Simulation summary

Crystal	Space group	Case	Theory	Remark	Result	lab value
Sc₅Sb₄Se	Immm	-	r²SCAN	-	average volume per atom 24 Å³ per atom	-
Ga₄V₂O₉	C2/c	-	Slack's formula on r2SCAN+U's elastic constants	-	κ_lat at 300 K from Slack's equation 5.06 W/(m K)	-
Cd₄Te₃Se	I-42m	bands: hse06, direction: fastest, kelvin: 300, field: 100, length: 50	ensemble Monte Carlo (on r2SCAN's valleys corrected by HSE06)	-	maximum electron drift velocity 1.59 10⁷ cm/s; field strength at which the electron drift velocity rises to 90% of its maximum 11 kV/cm; electric field at peak electron drift velocity 15 kV/cm; drop in electron drift velocity from its peak to its value at twice the peak field 32 %; electron drift velocity v_d at E = 100 kV/cm 0.51 10⁷ cm/s; average energy per electron in an electric field of 100 kV/cm 1.336 eV	-
La3B2N4	Immm	(100) surface	r²SCAN	-	surface energy 1.2 J m-2	-
MoPd₈	I4/mmm	-	r²SCAN	-	modulus of rigidity 69 GPa; Young's modulus 187 GPa	-
Mn3Co3Ga2	R3m	-	r²SCAN	-	average volume per atom 12 Å³ per atom	-
Rb₂MgTe₂	Ibam	-	r2SCAN+rVV10	-	r2SCAN phonon thermal conductivity in the a direction at 300 K from Boltzmann transport theory 0.65 W/(m K); b-axis lattice thermal conductivity at 300 K from the Boltzmann transport equation with r2SCAN 0.54 W/(m K); phonon thermal conductivity along the c axis at 300 K from r2SCAN Boltzmann transport calculations 1.17 W/(m K); MFP below which phonons contribute 50% of κ_lat at 300 K (r²SCAN, BTE) 12.3 nm; average lattice thermal conductivity κ_L at 300 K without isotope scattering (Boltzmann transport equation, r2SCAN) 0.80 W/(m K); 4ph scattering rate Γ_4ph normalised by the total rate for heat-carrying modes at 300 K (BTE with r2SCAN force constants) 14.0 %	-
CaHg₅In₂	I4/mmm	-	r²SCAN	-	formation energy per atom -0.2 eV/atom	-
BaCu2Ga	P63/mmc	spin-orbit: if heavy	r²SCAN	-	r2SCAN square-wire resistivity ρ (w = 8 nm, T = 300 K, any SOC correction included) 26.0 uOhm cm	-
TiNbCu	P4/nmm	-	r2SCAN, from the optical spectrum	-	plasma frequency of the conduction electrons 5.18 eV	-
PrGeO(0001)	R-3m	-	r²SCAN	-	surface energy 1.0 J m-2	-
AgMgGaTe3	C2221	-	r²SCAN	-	modulus of rigidity 16 GPa; Young's modulus 42 GPa	-
C-type Gd₂O₃	-	-	HSE06	-	calculated E_g^dir 5.18 eV; calculated SOC-corrected band gap 5.12 eV	band gap 5.4 eV (cubic); Gd2O3 (C2/m): optical gap 5.1 eV (roughly, at an unstated temperature, by electron energy-loss spectroscopy, on a thinned polycrystal)
Ti₃MnCo₄	Im-3m	-	r²SCAN	-	average volume per atom 13 Å³ per atom	-
Au2SnO3	P212121	-	HSE06	-	calculated energy gap 1.5 eV	-
Rb₂Zn₂O₃	C2/m	-	r²SCAN	-	calculated energy gap 2.0 eV	-
LaTeCl	P4/nmm	-	r²SCAN	-	bulk elastic modulus 59 GPa	-
Mg8Ag	Cmcm	-	r²SCAN	-	average volume per atom 21 Å³ per atom	-
ScSnH	P-6m2	-	r²SCAN	without scattering by electrons; metallic, and in good metals electrons carry most of the heat; the lattice part leaves out scattering by electrons, so may be too high	r2SCAN phonon thermal conductivity in the a direction at 300 K from Boltzmann transport theory 7.69 W/(m K); b-axis lattice thermal conductivity at 300 K from the Boltzmann transport equation with r2SCAN 7.69 W/(m K); phonon thermal conductivity along the c axis at 300 K from r2SCAN Boltzmann transport calculations 6.59 W/(m K); average lattice thermal conductivity κ_L at 300 K without isotope scattering (Boltzmann transport equation, r2SCAN) 7.42 W/(m K); highest principal lattice thermal conductivity (LTC) at 300 K from an r2SCAN phonon BTE calculation 7.69 W/(m K)	-
BaCaMgP₂	P3m1	-	TASK	-	calculated energy gap 2.5 eV	-
Er₃ScS₆	P2₁/m	-	Boltzmann equation in r2SCAN+rVV10	-	proportion of κ_L due to wave-like phonon tunnelling at 300 K (Boltzmann equation, r2SCAN) 6.31 %; max-to-min anisotropy ratio of the phonon thermal conductivity at 300 K from r²SCAN BTE calculations 1.75; r2SCAN BTE phonon thermal conductivity κ_ph in the direction of poorest heat conduction at 300 K 2.75 W/(m K); mean relative phonon linewidth at 300 K (BTE, r2SCAN) 1.56 %; average lattice thermal conductivity at 300 K (r2SCAN+rVV10) 3.49 W/(m K)	-
V₄CrOs	Cmmm	-	r²SCAN	-	phonon-limited resistivity at 300 K along the most conductive direction (r2SCAN) 5.75 uOhm cm	-
alpha-Sr₃(PO₄)₂	-	-	r²SCAN	-	calculated density 4.52 g cm⁻³; formation energy ΔE_cp relative to the most competing phases -48 meV atom⁻¹; cohesive energy of the solid 5.84 eV/atom	density 4.53 g/cm³ (trigonal)
Sc4GeN3	P63/mmc	-	phonons alone in r2SCAN, at 300 K	-	electron MFP at 300 K (r²SCAN, incl. SOC correction if any) 12.1 nm; resistivity due to electron-phonon scattering at 300 K 32.64 uOhm cm	-
CdCN₂	R-3m	-	TASK	-	excess of the minimum direct energy gap over E_g (DFT, TASK functional) 0.59 eV	-
NdSc(PO4)2	I-4m2	(100) surface	r²SCAN	-	surface energy 0.6 J m-2	-
Nb₃W₂Mo₄	P-3m1	-	r²SCAN	-	formation energy per atom -0.1 eV/atom	-
Y₃AlO₆	Cmc2₁	-	r2SCANh	-	calculated energy gap 6.0 eV	-
Sc₂ZnSi₃	Fmmm	-	r2SCAN, with independent particles	-	thin-film extinction coefficient (k) at λ = 193 nm 2.65; index of refraction of the film at 193 nm 1.54	-
CrPd₂Cu	P4/mmm	-	r²SCAN	-	formation energy per atom -0.1 eV/atom	-
Cu₂BeSnS₄	I-4	-	HSE06	-	average volume per atom 19 Å³ per atom	-
Sc₃GeTe₂(01-15)	R-3m	-	r²SCAN	-	surface energy 0.8 J m-2	-